{"compound": "MnFeSr₂O₆", "space_group": "Fm3̄m", "method": "DFT (PBEsol)", "density [g/cm³]": 5.791, "mean distance to the nearest neighbour [Å]": 2.053, "lattice constant a [Å]": 7.595, "mean distance from the Mn site to its 6 nearest neighbours [Å]": 1.904}
{"compound": "NaHSn₂O₅", "space_group": "Cm", "method": "DFT (PBE)", "density [g/cm³]": 4.598, "mean distance to the nearest neighbour [Å]": 1.840, "lattice constant a [Å]": 19.44, "lattice constant b [Å]": 3.921, "lattice constant c [Å]": 3.261, "β of the conventional cell [°]": 97.41}
{"compound": "ZnPbSSe", "space_group": "Pmm2", "method": "DFT (PBE)", "density [g/cm³]": 5.981, "mean distance to the nearest neighbour [Å]": 2.596, "lattice constant a [Å]": 4.141, "lattice constant b [Å]": 5.559, "lattice constant c [Å]": 4.627, "mean distance from the Zn site to its 6 nearest neighbours [Å]": 3.030}
{"compound": "InAuSe₂", "space_group": "P3m1", "method": "DFT (PBEsol)", "density [g/cm³]": 7.086, "mean distance to the nearest neighbour [Å]": 2.577, "lattice constant a [Å]": 4.296, "lattice constant c [Å]": 6.887, "mean distance from the Se site to its 4 nearest neighbours [Å]": 2.639}
{"compound": "zinc-blende GaN", "space_group": "F-43m", "method": "DFT (PBE)", "density [g/cm³]": 5.908, "mean distance to the nearest neighbour [Å]": 1.970, "lattice constant a [Å]": 4.549, "mean distance from the Ga site to its 4 nearest neighbours [Å]": 1.970, "experimental value": "density = 6.08 g/cm³ (zincblende), a = 4.53 Å (zincblende)"}
{"compound": "Ni₂Pt₃Ru₅", "space_group": "P2/m", "method": "DFT (LDA)", "density [g/cm³]": 15.29, "mean distance to the nearest neighbour [Å]": 2.536, "lattice constant a [Å]": 6.469, "lattice constant b [Å]": 2.647, "lattice constant c [Å]": 7.981, "β of the conventional cell [°]": 106.2}
{"compound": "HfSiC₂", "space_group": "P6₃mc", "method": "DFT (PBEsol)", "density [g/cm³]": 7.347, "mean distance to the nearest neighbour [Å]": 1.968, "lattice constant a [Å]": 3.287, "lattice constant c [Å]": 11.14, "mean distance from the Hf site to its 4 nearest neighbours [Å]": 2.127}
{"compound": "AlGaNSb", "space_group": "Pmm2", "method": "DFT (PBEsol)", "density [g/cm³]": 5.277, "mean distance to the nearest neighbour [Å]": 2.133, "lattice constant a [Å]": 3.189, "lattice constant b [Å]": 3.985, "lattice constant c [Å]": 5.756, "mean distance from the N site to its 4 nearest neighbours [Å]": 1.988}
{"compound": "AlB₅P₆", "space_group": "Amm2", "method": "PBE+D3(BJ)", "density [g/cm³]": 2.272, "mean distance to the nearest neighbour [Å]": 1.881, "lattice constant a [Å]": 6.807, "lattice constant b [Å]": 3.276, "lattice constant c [Å]": 17.49, "mean distance from the P site to its first shell of neighbours [Å]": 1.878}
{"compound": "In₂O₃", "space_group": "P3̄m1", "method": "DFT (PBEsol)", "density [g/cm³]": 7.461, "mean distance to the nearest neighbour [Å]": 2.160, "lattice constant a [Å]": 3.427, "lattice constant c [Å]": 6.075, "mean distance from the In site to its 7 nearest neighbours [Å]": 2.305, "experimental value": "In2O3 (bcc, Ia-3): density = 7.18 g/cm³"}
{"compound": "fergusonite TaYO₄", "space_group": "C2/c", "method": "DFT (PBEsol)", "density [g/cm³]": 7.650, "mean distance to the nearest neighbour [Å]": 1.961, "lattice constant a [Å]": 6.940, "lattice constant b [Å]": 10.90, "lattice constant c [Å]": 5.040, "β of the conventional cell [°]": 130.5, "experimental value": "b = 10.922 Å (powder X-ray diffraction, on the paper's own axes); TaYO4 (phase not stated): density = 7.5 g/cm³ (Nb-activated phosphor)"}
{"compound": "ThAsSe", "space_group": "P4/nmm", "method": "DFT (PBEsol)", "density [g/cm³]": 9.139, "mean distance to the nearest neighbour [Å]": 2.960, "lattice constant a [Å]": 4.076, "lattice constant c [Å]": 8.443, "mean distance from the As site to its 8 nearest neighbours [Å]": 2.966, "experimental value": "a = 4.084, c = 8.578 Å (295 K, X-ray diffraction)"}
{"compound": "half-Heusler MnCoSb", "space_group": "F4̄3m", "method": "DFT (PBEsol)", "density [g/cm³]": 8.327, "mean distance to the nearest neighbour [Å]": 2.480, "lattice constant a [Å]": 5.728, "mean distance from the Co site to its 8 nearest neighbours [Å]": 2.480, "experimental value": "a = 5.9 Å (cubic fluorite-like)"}
{"compound": "InBNAs", "space_group": "R3m", "method": "DFT (PBE)", "density [g/cm³]": 5.810, "mean distance to the nearest neighbour [Å]": 1.849, "lattice constant a [Å]": 3.497, "lattice constant c [Å]": 17.38, "mean distance from the As site to its 3 nearest neighbours [Å]": 2.162}
{"compound": "In₄P₂BiSb", "space_group": "R3m", "method": "DFT (r2SCAN)", "density [g/cm³]": 5.705, "mean distance to the nearest neighbour [Å]": 2.643, "lattice constant a [Å]": 4.429, "lattice constant c [Å]": 43.80, "mean distance from the Bi site to its 4 nearest neighbours [Å]": 2.854}
{"compound": "rock salt AgCl", "system": "+0.5% biaxial strain in the (001) plane", "method": "DFT (LDA)", "density [g/cm³]": 6.171, "mean distance to the nearest neighbour [Å]": 2.663, "shortest distance from Cl to its first shell of neighbours [Å]": 2.663, "longest distance from Cl to its first shell of neighbours [Å]": 2.691, "strain normal to the (001) plane [%]": -0.530, "experimental value": "unstrained AgCl (cerargyrite, Fm-3m): density = 5.55 g/cm³ (298 K)"}
{"compound": "ZrC", "space_group": "P6₃mc", "method": "DFT (PBEsol)", "density [g/cm³]": 5.873, "mean distance to the nearest neighbour [Å]": 2.180, "lattice constant a [Å]": 3.770, "lattice constant c [Å]": 9.487, "mean distance from the Zr site to its 4 nearest neighbours [Å]": 2.246, "experimental value": "ZrC (fcc, Fm-3m): density = 6.7 g/cm³"}
{"compound": "SnZrPb₂O₆", "space_group": "R3m", "method": "DFT (r2SCAN)", "density [g/cm³]": 8.378, "mean distance to the nearest neighbour [Å]": 2.123, "lattice constant a [Å]": 5.840, "lattice constant c [Å]": 14.50, "shortest distance from Pb to another atom [Å]": 2.447}
{"compound": "PbSi6C5Ge2", "space_group": "R3m", "method": "rev-vdW-DF2", "density [g/cm³]": 4.721, "mean distance to the nearest neighbour [Å]": 2.034, "lattice constant a [Å]": 3.237, "lattice constant c [Å]": 67.58, "mean distance from the Pb site to its 4 nearest neighbours [Å]": 2.189}
{"compound": "HgAgH₃", "space_group": "Pm3̄m", "method": "DFT (PBEsol)", "density [g/cm³]": 9.094, "mean distance to the nearest neighbour [Å]": 2.082, "lattice constant a [Å]": 3.846, "mean distance from the Ag site to its 12 nearest neighbours [Å]": 2.719}
{"compound": "SnO₂", "space_group": "P3₂21", "method": "DFT (PBEsol)", "density [g/cm³]": 5.003, "mean distance to the nearest neighbour [Å]": 1.954, "lattice constant a [Å]": 5.259, "lattice constant c [Å]": 6.264, "mean distance from the Sn site to its 4 nearest neighbours [Å]": 1.960, "experimental value": "SnO2 (cassiterite, P42/mnm): density = 7 g/cm³ (synthetic)"}
{"compound": "InGaN₂", "space_group": "R3̄m", "method": "DFT (PBE)", "density [g/cm³]": 7.744, "mean distance to the nearest neighbour [Å]": 2.217, "lattice constant a [Å]": 3.178, "lattice constant c [Å]": 15.64, "mean distance from the Ga site to its 6 nearest neighbours [Å]": 2.182}
{"compound": "AlAu₂", "space_group": "P6₃/mmc", "method": "DFT (PBEsol)", "density [g/cm³]": 14.31, "mean distance to the nearest neighbour [Å]": 2.660, "lattice constant a [Å]": 4.496, "lattice constant c [Å]": 5.581, "mean distance from the Al site to its 11 nearest neighbours [Å]": 2.823}
{"compound": "NbLiO₃", "space_group": "P4/mbm", "method": "DFT (PBEsol)", "density [g/cm³]": 4.378, "mean distance to the nearest neighbour [Å]": 2.045, "lattice constant a [Å]": 5.356, "lattice constant c [Å]": 3.910, "shortest distance from Nb to another atom [Å]": 1.955, "experimental value": "NbLiO3 (R3c): density = 4.64 g/cm³ (298 K)"}